First-principles data

formula & symmetry & system & method & remark & result & experiment \\
\hline
MoRh3Al2 & P4/mmm & - & r2SCAN+rVV10 & - & DOS near E_F (about ±0.2 eV) 0.342 states/eV per atom & - \\
Ti3ZnO & Cmcm & neutral Ti vacancy (site 2 of 2), 30-atom cell, from the pure elements & r2SCAN+D3(BJ) & - & defect formation enthalpy ΔH_f 2.58 eV & - \\
BeCdGe2P4 & I-4 & Hg substituting for Cd, 1 in 5 & LDA & doubtful: it includes the strain energy of another functional's geometry & substitution energy E_sub 0.29 eV & - \\
ZrTi4Ir & C2/m & Mo at the Ti position (13-fold site), site fraction 1/24 & PBEsol & - & substitution energy E_sub -0.06 eV & - \\
PdAu2Sn4 & C2/m & - & PBEsol & - & K_0 83 GPa & - \\
V13W3 & Amm2 & Mo at the W position (next to 12 V and 2 W), site fraction 1/6 & r2SCAN+SOC & - & DOS near E_F (about ±0.4 eV) 1.356 states/eV per atom & - \\
ordered Al1.5Ga0.5TiO5 & Cm & - & r2SCAN-L & - & calculated band-gap energy 3.15 eV & - \\
FeCo3N & R-3m & - & PBEsol+DMFT & - & largest screened d-shell local moment in the paramagnetic phase 2.864 μB; maximum instantaneous local moment of a d shell 2.979 μB & - \\
Ba2Au4In3Sb & P-4m2 & neutral vacancy on the Au sublattice (site 1 of 3), supercell size: 30 atoms & rMS-RPBEl & - & DOS near E_F (about ±0.4 eV) 0.489 states/eV per atom & - \\
Ca3V2O8 & C2/m & Fe at the Ca position (site 1 of 2), site fraction 1/12 & HSE06 & doubtful: the cell's symmetry or starting geometry may have kept it from a lower structure & calculated widest band gap in the vicinity of the Fermi level 3.075 eV; calculated gap between the highest occupied and lowest unoccupied levels 3.075 eV & undoped Ca3V2O8 (R3c): optical gap = 3.55 eV (powder, UV-vis diffuse reflectance onset) \\
Sc3NiC4 & Immm & W at the Sc position (8-fold site), site fraction 1/12 & HSE12s & - & DOS near E_F (about ±0.4 eV) 0.212 states/eV per atom & - \\
ordered W0.2Mo0.8Se2 & Cm & isolated sheet, 2-layer stack & optPBE-vdW & doubtful & ionisation energy 5.31 eV & - \\
Ti2Pt2InSb & I-42d & neutral vacancy on the Pt sublattice, supercell size: 24 atoms & r²SCAN & - & average displacement of first-nearest-neighbor atoms away from the defect site -0.105 angstrom; displacement d_max of the most displaced host atom 0.198 angstrom & - \\
Ce3Rh2 & R-3 & - & r²SCAN & doubtful: it includes the strain energy of another functional's geometry & formation energy -0.56 eV/atom & - \\
Heusler Zr2TiAl & - & (110) face, thickness t = 7.2 Å & LDA & - & total magnetic moment per atom 0.41 Bohr magnetons per atom & - \\
LaIrSiN & P4/nmm & O at the N position, site fraction 1/8 & HSE12s+SOC & - & DOS near E_F (about ±0.4 eV) 0.233 states/eV per atom & - \\
Nb3VN4 & P3m1 & (11-20) face, thickness t = 4.7 Å & r²SCAN & - & ionisation energy 3.47 eV & - \\
B4PAs2Sb & Pmm2 & neutral vacancy on the P sublattice, supercell size: 32 atoms & vdW-DF-cx & doubtful & M_tot per cell 0.498 μB; largest on-site spin moment 0.082 μB & - \\
Heusler TiNi2Ga & Fm-3m & (110) face, thickness t = 8.2 Å & PBEsol & - & surface energy γ 1.95 J/m2 & - \\
Sc5Ag4Al & P4/mmm & neutral vacancy on the Al sublattice, 40-atom cell, chemical potentials of the pure elements & PBEsol & - & defect formation enthalpy ΔH_f 1.79 eV & - \\
Hf2Ni9Al & P4/mmm & Fe at the Ni position (site 3 of 4), site fraction 1/36 & PET-OMat-S (machine-learned potential) & - & substitution energy E_sub 0.88 eV & - \\
Co3NiCu3 & R3m & - & MACE-MPA-0 (machine-learned potential) & - & formation energy 0.08 eV/atom & - \\
HfMo2O8 & P-3m1 & isolated sheet, 1 ML & rev-vdW-DF2 & - & m_e* 0.72 m_0 & - \\
YMnGe & Pnma & - & MS1 & - & DOS near E_F (about ±0.4 eV) 0.658 states/eV per atom; largest on-site spin moment 3.560 μB & - \\
Fr2CuF6 & Fm-3m & - & r²SCAN & - & DOS near E_F (about ±0.4 eV) 0.312 states/eV per atom; spin polarization around the Fermi energy 99.74 %; largest on-site spin moment 0.623 μB & - \\
Cd2ZnSeTe2 & I-4m2 & (100) face, thickness t = 6.6 Å & HSEsol & - & calculated band-gap energy 2.17 eV & - \\
ScAlO3 perovskite & - & - & HSE06 & - & cell parameter a 5.212 angstrom; b-axis lattice constant 7.209 angstrom; lattice parameter c 4.923 angstrom; mass per unit volume 4.306 g/cm3; average nearest-neighbor distance 1.923 angstrom; mean nearest-neighbour (NN) distance of scandium for a coordination number of 8 2.269 angstrom & a = 5.232, b = 7.205, c = 4.937 Å (283 K, diffraction, on the paper's own axes), density = 4.28 g/cm³ (perovskite) \\
TiV4W & F-43m & - & r²SCAN & - & cell parameter a 7.007 angstrom & - \\
Cd4MnSe4Te & I-4 & P at the Te position, site fraction 1/4 & PBEsol+DMFT & - & largest screened d-shell local moment in the paramagnetic phase 4.768 μB; maximum instantaneous local moment of a d shell 4.794 μB & - \\
RbAgC2 & P4/mmm & (110) surface, 9.5 Å film & PBEsol & - & ionisation energy 4.98 eV & - \\
6R-TaSe2 & R3m & - & LDA & - & DOS near E_F (about ±0.4 eV) 0.562 states/eV per atom & - \\
PdTa2Te6 & C2/m & neutral vacancy on the Te sublattice (site 1 of 3), supercell size: 27 atoms & rVV10 & - & DOS near E_F (about ±0.4 eV) 0.429 states/eV per atom & - \\